According to GGA-PBEsol, KGa2F7 (potassium gallium fluoride) (space group Cmmm) has a formation energy of -2.63 eV per atom.
At the MACE-MPA-0 (machine-learned potential) level, manganous oxide (MnO) (space group P63mc) (remark: not the ground state; without LO-TO splitting) shows a highest zone-center phonon frequency of 352 cm⁻¹. In the lab, MnO (rhombohedrally distorted rock salt, type-II antiferromagnetic, Fm-3m) shows a highest zone-centre phonon of 293.6 cm⁻¹ (single crystal, 4.3 K, inelastic neutron scattering).
According to MS2, Rb2AsPSe6 (space group Imm2) has a volume of 32.6 Å³ per atom.
At the GGA-PBEsol level, SiSSe (space group I212121) shows a volume of 23.6 Å³ per atom.
At the SevenNet-0 (machine-learned potential) level, ordered Cd0.25Hg0.25Zn0.5Te (space group R3m) shows a formation energy of -0.40 eV per atom.
At the PBEsol+DMFT level, HfNb2N3 (hafnium niobium nitride) (space group P-6m2) shows a largest lasting moment of a d shell in the paramagnet of 0.053 μB, a largest instantaneous moment of a d shell of 1.575 μB and a mass enhancement of the quasiparticles of 1.031.
At the PET-OMat-S (machine-learned potential) level, Hf3B4 (space group Immm) shows a volume of 11.6 Å³ per atom.
According to GGA-PBEsol, Ir4SbAs3Se4 (space group R3) has a mean electronic relative permittivity of 17.62 and a long-wavelength refractive index (mean over directions) of 4.197.
According to r²SCAN, the Mg-Sc-Pd-Zn compound MgScPdZn (space group Imm2) has a density of 5.822 g/cm³, a mean distance to the nearest neighbour of 2.816 Å, a mean distance from Sc to its 8 nearest neighbours of 2.816 Å and a mean distance from Mg to its 8 nearest neighbours of 2.816 Å.
At the vdW-DF2 level, Sr3Ag2PdZn3Ga3 (space group Cm) shows a volume of 26.1 Å³ per atom.
At the GAM level, NaHgSbS4 (space group I-4) shows a computed smallest direct gap of 1.953 eV.
According to HSE, Ba2SrW2O9 (barium strontium tungsten oxide) (space group R-3m) has a computed smallest direct gap of 4.147 eV.
According to HSE, Lu2Pb2O7 (lutetium lead oxide) (space group Fd-3m) (using the Lu2Sn2O7 cell parameters) has a computed band gap of 2.63 eV.
According to r²SCAN, In2SbPS6 (space group Pmn21) has a mean electron effective mass of 0.56 electron masses.
At the PET-MAD-S 1.6 (machine-learned potential) level, V4C3 (space group Cmmm) (remark: without LO-TO splitting) shows a highest zone-center phonon frequency of 763 cm⁻¹.
According to r²SCAN, Ag2CoSiO4 (space group I-42m) (remark: without LO-TO splitting) has a highest zone-center phonon frequency of 865 cm⁻¹.
At the PET-OMat-S (machine-learned potential) level, the W-Fe compound WFe4 (space group I4/mmm) shows an elastic constant C44 of 109.1 GPa, a Poisson's ratio (Hill average) of 0.321, a longitudinal speed of sound in a polycrystal of 5.191 km/s, a transverse speed of sound in a polycrystal of 2.663 km/s and an elastic Debye temperature of 383.9 K.
At the PET-OMat-S (machine-learned potential) level, the Ta-Mo-Ru-Rh compound TaMoRu4Rh2 (space group P4/mmm) shows a formation energy of -0.21 eV per atom.
At the r²SCAN level, ordered Mg0.25Cd0.75S0.75Se0.25 (space group P3m1) (pressure: 1 GPa) shows a computed band gap of 1.57 eV.
According to r²SCAN, Ca2MgAl2Se6 (calcium magnesium aluminum selenide) (space group P1) has a mean electron effective mass of 0.36 electron masses.
At the GGA-PBEsol level, ordered Ba0.25Sr0.75AuSb (space group C2/m) shows a lowest optical phonon at the zone centre (negative if imaginary) of 30.05 cm⁻¹.
According to PET-OMat-S (machine-learned potential), KAgC2 (space group P42/mmc) has a lowest optical phonon at the zone centre (negative if imaginary) of 19.03 cm⁻¹.
According to GGA-PBEsol, SrGaBS4 (space group P4/nbm) has a lowest optical phonon at the zone centre (negative if imaginary) of 54.33 cm⁻¹, a mean electronic relative permittivity of 5.132, a long-wavelength refractive index (mean over directions) of 2.265 and a birefringence (extraordinary less ordinary index) of 0.234.
According to DFT-LDA, RbScTe2 (rubidium scandium telluride) (space group R-3m) (-0.5% [1-100] uniaxial strain) has a volume of 31.4 Å³ per atom.
At the PET-OMat-S (machine-learned potential) level, LaPtCu2 (space group R3m) shows a lowest optical phonon at the zone centre (negative if imaginary) of 74.22 cm⁻¹.
According to GGA-PBEsol, Ag2VAsO6 (space group P-1) has a lowest optical phonon at the zone centre (negative if imaginary) of 32.49 cm⁻¹.
At the PBE0 level, ordered Cd0.5Zn0.5Se0.5Te0.5 (space group R3m) shows a computed band gap of 2.26 eV.
According to G0W0+BSE, beta-tellurium(VI) oxide (+1.6% [0001] uniaxial strain) has a refractive index at 589 nm with excitons of 2.098.
At the DFT-LDA level, YAu5 (space group F-43m) shows a density of states within about 0.2 eV of the Fermi level of 0.498 states/eV per atom.
At the r²SCAN level, Ta2RuN (tantalum ruthenium nitride) (space group P-6m2) shows a formation energy of -0.54 eV per atom.
According to r²SCAN, AlB2-type tantalum diboride (space group P6/mmm) (+2.4% (10-10) biaxial strain) (remark: doubtful; without LO-TO splitting) has a highest zone-center phonon frequency of 807 cm⁻¹.
According to r2SCAN+D3(BJ)-ATM, ordered AlTe0.25S0.75 (space group Cm) (remark: doubtful) has a mean electron effective mass of 0.61 electron masses.